Computed values

At the MACE-MPA-0 (machine-learned potential) level, TlGaSeTe (C2, no. 5) (remark: without LO-TO splitting) shows an ω_max(Γ) of 207 1/cm.

At the PET-MAD-S 1.6 (machine-learned potential) level, trigonal tellurium (P3₁21, no. 152) ((0001) plane strained biaxially by -0.5%) (remark: without LO-TO splitting) shows an ω_max(Γ) of 137 1/cm. When unstrained Te (P3221) is measured, the highest zone-centre phonon is 142 cm⁻¹ (Raman).